First-principles data

* Sc3CoAg2 in P4/mmm: MACE-MPA-0 (machine-learned potential) c44 42.24 GPa, ν_H 0.314, longitudinal wave speed c_L in a polycrystal 4.558 km s⁻¹, polycrystalline shear wave velocity 2.375 km s⁻¹, elastic Debye temperature θ_D 299.0 K
* PtPd3Fe4 in I4/mmm: EAM (force field) c44 88.98 GPa, ν_H 0.357, longitudinal wave speed c_L in a polycrystal 4.677 km s⁻¹, polycrystalline shear wave velocity 2.203 km s⁻¹, elastic Debye temperature θ_D 312.6 K
* BaPdAs in P-6m2: PET-MAD-S 1.6 (machine-learned potential) c44 25.82 GPa, ν_H 0.326, longitudinal wave speed c_L in a polycrystal 3.779 km s⁻¹, polycrystalline shear wave velocity 1.921 km s⁻¹, elastic Debye temperature θ_D 215.9 K
* Rb2KCu3Bi2 in R-3m: MACE-MPA-0 (machine-learned potential) c44 6.60 GPa, ν_H 0.354, longitudinal wave speed c_L in a polycrystal 2.306 km s⁻¹, polycrystalline shear wave velocity 1.096 km s⁻¹, elastic Debye temperature θ_D 115.0 K
* Li2SnF6 (lithium hexafluorostannate) in P-31m, fixed Li2PbF6 cell: SevenNet-0 (machine-learned potential) c44 26.85 GPa, ν_H 0.241, longitudinal wave speed c_L in a polycrystal 4.450 km s⁻¹, polycrystalline shear wave velocity 2.600 km s⁻¹, elastic Debye temperature θ_D 374.4 K
* Ti3Ni2In3 in P-62m: SevenNet-0 (machine-learned potential) c44 27.65 GPa, ν_H 0.399, longitudinal wave speed c_L in a polycrystal 4.392 km s⁻¹, polycrystalline shear wave velocity 1.798 km s⁻¹, elastic Debye temperature θ_D 235.3 K
* Ca3Hg3As2Sb in P-62m: DFT-PBEsol (remark: doubtful: the cell is unstable against strain in DFT) c44 3.13 GPa, ν_H 0.443, longitudinal wave speed c_L in a polycrystal 2.834 km s⁻¹, polycrystalline shear wave velocity 0.906 km s⁻¹, elastic Debye temperature θ_D 105.4 K
* Al4B3As7 in R3m: PET-OMAD-S (machine-learned potential) c44 42.81 GPa, ν_H 0.260, Vickers hardness (empirical model) 7.145 GPa, longitudinal wave speed c_L in a polycrystal 5.907 km s⁻¹, polycrystalline shear wave velocity 3.365 km s⁻¹, elastic Debye temperature θ_D 418.3 K
* K2I3BrF2 in I4mm: DFT-PBEsol c44 -3.67 GPa
* CoAgAu5 in R3m: EAM (force field) c44 28.68 GPa, ν_H 0.400, longitudinal wave speed c_L in a polycrystal 3.472 km s⁻¹, polycrystalline shear wave velocity 1.418 km s⁻¹, elastic Debye temperature θ_D 189.1 K
* ordered TiIn0.5Ga0.5 in P4/mmm: PET-OMAD-S (machine-learned potential) c44 84.12 GPa, ν_H 0.293, longitudinal wave speed c_L in a polycrystal 5.068 km s⁻¹, polycrystalline shear wave velocity 2.743 km s⁻¹, elastic Debye temperature θ_D 356.0 K
* ordered CaCd0.5Zn0.5Se2 in I-42m: PET-OMat-S (machine-learned potential) c44 6.39 GPa, ν_H 0.403, longitudinal wave speed c_L in a polycrystal 3.613 km s⁻¹, polycrystalline shear wave velocity 1.455 km s⁻¹, elastic Debye temperature θ_D 156.1 K
* Co3Ni2AgSb6 in R-3: PET-OMat-S (machine-learned potential) c44 50.05 GPa, ν_H 0.317, longitudinal wave speed c_L in a polycrystal 4.258 km s⁻¹, polycrystalline shear wave velocity 2.206 km s⁻¹, elastic Debye temperature θ_D 279.3 K
* ordered Hg0.75Zn0.25S0.25Te0.75 in R3m: Stillinger-Weber (force field) c44 15.08 GPa, ν_H 0.347, longitudinal wave speed c_L in a polycrystal 3.094 km s⁻¹, polycrystalline shear wave velocity 1.499 km s⁻¹, elastic Debye temperature θ_D 161.5 K
* HfMo2C2 in R-3m: MACE-MPA-0 (machine-learned potential) c44 68.07 GPa, ν_H 0.321, longitudinal wave speed c_L in a polycrystal 6.157 km s⁻¹, polycrystalline shear wave velocity 3.162 km s⁻¹, elastic Debye temperature θ_D 455.6 K
* Mn2CrB6 in P6/mmm: MACE-MPA-0 (machine-learned potential) c44 185.4 GPa, ν_H 0.184, longitudinal wave speed c_L in a polycrystal 9.273 km s⁻¹, polycrystalline shear wave velocity 5.770 km s⁻¹, elastic Debye temperature θ_D 975.0 K
* CoNiAl2 in I4/mmm: EAM (force field) c44 68.30 GPa, ν_H 0.392, longitudinal wave speed c_L in a polycrystal 5.334 km s⁻¹, polycrystalline shear wave velocity 2.252 km s⁻¹, elastic Debye temperature θ_D 320.9 K
* SrPdPO6 in P312: SevenNet-0 (machine-learned potential) c44 34.06 GPa, ν_H 0.333, longitudinal wave speed c_L in a polycrystal 5.705 km s⁻¹, polycrystalline shear wave velocity 2.853 km s⁻¹, elastic Debye temperature θ_D 406.7 K
* ordered TaW0.5Mo2.5 in I4/mmm: PET-MAD-S 1.6 (machine-learned potential) c44 89.53 GPa, ν_H 0.280, longitudinal wave speed c_L in a polycrystal 4.925 km s⁻¹, polycrystalline shear wave velocity 2.721 km s⁻¹, elastic Debye temperature θ_D 356.3 K
* HgSe (mercuric selenide) in R3m: Stillinger-Weber (force field) c44 17.02 GPa, ν_H 0.337, longitudinal wave speed c_L in a polycrystal 3.050 km s⁻¹, polycrystalline shear wave velocity 1.511 km s⁻¹, elastic Debye temperature θ_D 166.0 K [measured: HgSe (F-43m): Poisson's ratio 0.361 (isotropic average of measured elastic constants), Debye temperature 151 K]
* NiCo2Ga3 in P4/mmm: SevenNet-0 (machine-learned potential) (remark: doubtful: it relaxed to a cell whose proportions differ from the given one's by over 8%) c44 75.85 GPa, ν_H 0.377, longitudinal wave speed c_L in a polycrystal 5.103 km s⁻¹, polycrystalline shear wave velocity 2.265 km s⁻¹, elastic Debye temperature θ_D 331.7 K
* EuAgTeF in P4/nmm: DFT-PBEsol c44 28.24 GPa, highest spin moment of any atom 6.765 Bohr magnetons, ν_H 0.316, longitudinal wave speed c_L in a polycrystal 3.320 km s⁻¹, polycrystalline shear wave velocity 1.723 km s⁻¹, elastic Debye temperature θ_D 207.8 K
* Ti2GaSi in P63/mmc: PET-OMAD-S (machine-learned potential) c44 88.76 GPa, ν_H 0.402
* In2GaPBi2 in I-4m2: MACE-MPA-0 (machine-learned potential) c44 21.62 GPa, ν_H 0.349, longitudinal wave speed c_L in a polycrystal 3.171 km s⁻¹, polycrystalline shear wave velocity 1.525 km s⁻¹, elastic Debye temperature θ_D 159.7 K
* rock-salt cerium monosulfide: DFT-r2SCAN c44 34.12 GPa, ν_H 0.241, longitudinal wave speed c_L in a polycrystal 5.170 km s⁻¹, polycrystalline shear wave velocity 3.021 km s⁻¹, elastic Debye temperature θ_D 350.9 K
* Mg2ZrAu in I4/mmm: EAM (force field) (remark: doubtful: it relaxed to a cell whose proportions differ from the given one's by over 8%) c44 56.34 GPa, ν_H 0.384, longitudinal wave speed c_L in a polycrystal 4.255 km s⁻¹, polycrystalline shear wave velocity 1.845 km s⁻¹, elastic Debye temperature θ_D 226.9 K
* Ge2SnS3 in P-3m1: BEEF-vdW c44 50.57 GPa, ν_H 0.217, longitudinal wave speed c_L in a polycrystal 4.873 km s⁻¹, polycrystalline shear wave velocity 2.930 km s⁻¹, elastic Debye temperature θ_D 342.4 K
* V8Re in I4/mmm: PET-OMat-S (machine-learned potential) c44 17.61 GPa, ν_H 0.421, longitudinal wave speed c_L in a polycrystal 5.325 km s⁻¹, polycrystalline shear wave velocity 1.964 km s⁻¹, elastic Debye temperature θ_D 278.4 K
* Y3Rh2Pt in P4/mmm, fixed Sc3Rh2Pt cell: DFT-PBEsol c44 77.46 GPa, ν_H 0.415, longitudinal wave speed c_L in a polycrystal 5.140 km s⁻¹, polycrystalline shear wave velocity 1.959 km s⁻¹, elastic Debye temperature θ_D 259.5 K
* V4WIr5 in P4/mmm: MACE-MPA-0 (machine-learned potential) c44 122.0 GPa, ν_H 0.292, longitudinal wave speed c_L in a polycrystal 5.284 km s⁻¹, polycrystalline shear wave velocity 2.864 km s⁻¹, elastic Debye temperature θ_D 393.8 K
* CdZn3S3Te in R3m: PET-OMat-S (machine-learned potential) c44 21.36 GPa, ν_H 0.306, longitudinal wave speed c_L in a polycrystal 4.381 km s⁻¹, polycrystalline shear wave velocity 2.317 km s⁻¹, elastic Debye temperature θ_D 267.9 K
* Zn4ScGaO7 in P63/mmc: MACE-MPA-0+D3(BJ) (machine-learned potential) c44 42.25 GPa, ν_H 0.349, longitudinal wave speed c_L in a polycrystal 6.529 km s⁻¹, polycrystalline shear wave velocity 3.142 km s⁻¹, elastic Debye temperature θ_D 461.7 K